{"formula": "CaZn4Al2(101) surface", "sg": "No. 139", "case": "8.2 Å thick film", "xc": "r2SCAN+D3(BJ)-ATM", "workfunction [eV]": 4.46}
{"formula": "Ti2MoMn3(110) surface", "sg": "No. 123", "case": "6.2 Å thick film", "xc": "GGA-PBEsol", "workfunction [eV]": 4.64}
{"formula": "Pd2Te(001) surface", "sg": "No. 139", "case": "12.3 Å thick film", "xc": "HSE", "workfunction [eV]": 4.45}
{"formula": "Au3Sn4(100) surface", "sg": "No. 12", "case": "11.3 Å thick film", "xc": "r²SCAN", "workfunction [eV]": 4.36}
{"formula": "In2Au2Sn(010) surface", "sg": "No. 11", "case": "4.7 Å thick film", "xc": "r²SCAN", "workfunction [eV]": 4.33}
{"formula": "YSc2Ni3(110) surface", "sg": "No. 123", "case": "4.5 Å thick film", "xc": "GGA-PBEsol", "workfunction [eV]": 3.12}
{"formula": "LaPtRhGe2", "case": "(100)-oriented slab, approximately 8 Å thick, indexed in the ordered unit cell, with Ru on the outermost Pt sites", "xc": "r²SCAN", "workfunction [eV]": 3.83}
{"formula": "TaVSi(100) surface", "sg": "No. 129", "case": "5.3 Å thick film", "xc": "r2SCAN+SOC", "workfunction [eV]": 4.48}
{"formula": "MgScGa(10-10) surface", "sg": "No. 189", "case": "6.0 Å thick film", "xc": "LDA", "workfunction [eV]": 3.31}
{"formula": "Ru2Co(11-20) surface", "sg": "No. 187", "case": "5.3 Å thick film", "xc": "r²SCAN", "remark": "doubtful", "workfunction [eV]": 4.40}
{"formula": "MgZrZn2", "case": "(110)-oriented slab, around 12 angstroms thick, outermost magnesium swapped out for hafnium", "xc": "HSE12s", "workfunction [eV]": 4.26}
{"formula": "SrAu2Zn2(100) surface", "sg": "No. 139", "case": "8.4 Å thick film", "xc": "GGA-PBEsol", "workfunction [eV]": 3.74}
{"formula": "rock-salt InSe", "sg": "Fm-3m", "case": "(001) surface, 17.4 Å film", "observed": "InSe (R3m): work function 4.5 eV ((001) face, XPS secondary-electron cutoff)", "xc": "TASK", "workfunction [eV]": 4.00}
{"formula": "Hf2C(11-20) surface", "sg": "No. 166", "case": "4.9 Å thick film", "xc": "r²SCAN", "workfunction [eV]": 3.35}
{"formula": "LaZn2GaGe(010) surface", "sg": "No. 44", "case": "6.4 Å thick film", "xc": "r2SCAN+SOC", "workfunction [eV]": 4.04}
{"formula": "CrRh3(11-20) surface", "sg": "No. 187", "case": "8.0 Å thick film", "xc": "HSE", "workfunction [eV]": 4.28}
{"formula": "V2S", "sg": "No. 129", "case": "isolated sheet, 3L", "xc": "LDA", "workfunction [eV]": 4.58}
{"formula": "Fe2Co2PtNi(10-10) surface", "sg": "No. 164", "case": "7.0 Å thick film", "xc": "BEEF-vdW", "remark": "doubtful: the cells may differ in a second way, such as a distortion that only some of them made, so their differences needn't come from the stated change", "workfunction [eV]": 4.81}
{"formula": "NbMn2 Laves phase(10-10) surface", "case": "12.4 Å thick film", "xc": "LDA", "workfunction [eV]": 3.95}
{"formula": "Pd8Au(100) surface", "sg": "No. 139", "case": "16.5 Å thick film", "xc": "GGA-PBEsol", "workfunction [eV]": 4.93}
{"formula": "Mg4LaIr2(100) surface", "sg": "No. 136", "case": "8.4 Å thick film", "xc": "vdW-DF", "workfunction [eV]": 3.17}
{"formula": "Zr2CrZn", "sg": "P4/mmm", "case": "(110) surface, 6.9 Å film", "xc": "r²SCAN", "workfunction [eV]": 4.19}
{"formula": "Cr3Pd7(010) surface", "sg": "No. 12", "case": "7.7 Å thick film", "xc": "GGA-PBEsol", "remark": "not the ground state", "workfunction [eV]": 4.72}
{"formula": "HfNi2Ga", "sg": "Fm-3m", "case": "(110) surface, 6.4 Å film", "xc": "r²SCAN", "workfunction [eV]": 4.03}